First-principles data

With PET-OMAD-S (machine-learned potential), we obtain for In₄PSb₃ (I4̄2m, No. 121) a mean atomic volume of 32.0 Å3/atom.
Calculations on CdPb₃Zn₂O₆ (Cmm2, No. 35) with r²SCAN+rVV10 yield a m_e* of 0.65 m_0.
With r2SCAN, we obtain for CrCoPt₆ (P4mm, No. 99) (biaxially strained by +2% in the (001) plane) a N(E) within ~0.4 eV of E_F of 1.004 states/eV per atom, a largest atomic spin magnetic moment of 3.278 μ_B, an energy relative to the unstrained structure of 10.66 meV per atom and an average in-plane normal stress (+ tensile, − compressive) of 5.479 GPa.
Calculations on Mn₃Al₃SiGe₂ (Aem2, No. 39) with MACE-MPA-0 (machine-learned potential) yield an isotropic shear modulus μ (Hill approximation) of 85.23 GPa, a polycrystalline Young's modulus (Hill) of 207.8 GPa, an ω_max(Γ) of the simulation cell of 405.7 cm⁻¹, a total-energy difference E − E(ordered Fmm2) of -3.112 meV per atom, a Poisson's ratio from the Hill-averaged bulk and shear moduli of 0.219 and a longitudinal wave speed c_L in a polycrystal of 6.215 km/s.
With rev-vdW-DF2, we obtain for 6R-TaS₂ a mean atomic volume of 19.0 Å3/atom. Measurements on TaS2 (Fmm2) find a volume of 35.06 Å³/atom (diffraction).
Calculations on CoIn₂TiO₆ (R3, No. 146) (biaxially strained by +0.75% in the (0001) plane) with PBEsol yield a net spin moment of 0.30 μB per atom.
Calculations on Ca₂CrTaO₆ (C2/m, No. 12) with OFR2 (remark: doubtful: it includes the strain energy of another functional's geometry) yield a heat of formation of -2.93 eV/atom.
Calculations on CsHI₂ (I4/mcm, No. 140) with LDA yield a mean atomic volume of 37.5 Å3/atom.
Calculations on Rb₂TlBr₃ (Immm, No. 71) with RS-DDH yield a calculated lowest direct bandgap of 5.699 eV.
Calculations on Sc4SbS2 (Cmcm) (-3% biaxial strain in the (001) plane) with r2SCAN yield a mean atomic volume of 19.8 Å3/atom.
Calculations on BeZnSn₂As₄ (I4̄2m, No. 121) with r2SCAN yield a m_e* of 0.13 m_0.
Calculations on PtI₃ (P321, No. 150) with r2SCAN yield a N(E) within ~0.4 eV of E_F of 0.667 states/eV per atom.
With HSE06, we obtain for Sr₂ZrTiO₆ (P4/mmm, No. 123) (in the Ca₂ZrTiO₆ lattice) a calculated lowest direct bandgap of 3.758 eV.
Calculations on NaBi₂NbSe₆ (C2/m, No. 12) with PBEsol yield a mean atomic volume of 27.8 Å3/atom.
Calculations on AgAlTiS₄ (C2, No. 5) with PBEsol yield a mean atomic volume of 22.0 Å3/atom.
With PBEsol, we obtain for Cd₂SSe (Fddd, No. 70) (remark: doubtful: it relaxed to a cell whose proportions differ from the given one's by over 8%) a N(E) within ~0.4 eV of E_F of 0.265 states/eV per atom.
Calculations on ScSeF (C2/m, No. 12) with DSH yield a calculated lowest direct bandgap of 3.135 eV.
With PBEsol, we obtain for BaSrTiS₄ (P2₁/m, No. 11) a calculated band-gap energy of 2.07 eV.
With B3PW91, we obtain for HfTi₂SnS₈ (P3m1, No. 156) (external pressure of 2 GPa) a calculated lowest direct bandgap of 1.668 eV.
Calculations on LaAgTiO₄ (P4/nmm, No. 129) with mBEEF yield a calculated lowest direct bandgap of 2.166 eV.
Calculations on Mn₂Pt₂PdNi (P4mm, No. 99) with SCAN+rVV10 (remark: doubtful) yield a mean atomic volume of 14.0 Å3/atom.
With PBEsol, we obtain for SnGeO₃ (Cmcm, No. 63) (remark: doubtful) a calculated lowest direct bandgap of 0.705 eV.
Calculations on WRu2Ni (P4/mmm) with MACE-MPA-0 (machine-learned potential) yield an isotropic shear modulus μ (Hill approximation) of 145.1 GPa, a polycrystalline Young's modulus (Hill) of 377.8 GPa, a stiffness matrix element C11 of 502.2 GPa, a stiffness matrix element C12 of 213.9 GPa, a stiffness matrix element C13 of 255.2 GPa and a stiffness matrix element C33 of 406.6 GPa.
Calculations on Sr₃LaRuZnO₈ (Amm2, No. 38) with r2SCAN yield a mean atomic volume of 13.9 Å3/atom.
Calculations on HfAl₂F₈ (C2/m, No. 12) with GW (G₀W₀@HSE06) yield a calculated lowest direct bandgap of 6.709 eV.
With r2SCAN, we obtain for Sc2HfZr3Zn6 (I4mm) (+1% biaxial strain in the (001) plane) a calculated band-gap energy of 0.00 eV.
Calculations on Ge₄SeTe₃ (Pmc2₁, No. 26) (biaxially strained by +1.5% in the (001) plane) with GW (G₀W₀@r²SCAN) yield a calculated lowest direct bandgap of 0.742 eV.
Calculations on theta-Al₂O₃ ([100] axis strained by +3.6%, remaining dimensions unchanged) with HSE06 yield an average nearest-neighbor distance of 1.797 Å, a shortest O nearest-neighbour distance of 1.764 Å and a maximum first-shell O–neighbour separation r_max of 2.009 Å.
Calculations on MgNb₂C (R3m, No. 160) with SevenNet-0 (machine-learned potential) yield a softest optical mode frequency at q = 0 (negative if unstable) of 99.96 cm⁻¹.
Calculations on chalcopyrite MgSiAs₂ (biaxially strained by -1.5% in the (100) plane) with LDA yield an energy relative to the unstrained structure of 2.987 meV per atom and an average in-plane normal stress (+ tensile, − compressive) of -1.397 GPa.
Calculations on WCo₅ (Cmmm, No. 65) with r2SCAN yield a bulk elastic modulus of 235 GPa.
With SOGGA, we obtain for Ag2HgSnSe4 (Pmn21) (+3% uniaxial strain along [010]) a mean atomic volume of 27.2 Å3/atom. When unstrained Ag2HgSnSe4 (Pmn21) is measured, the volume is 27.13 Å³/atom (diffraction).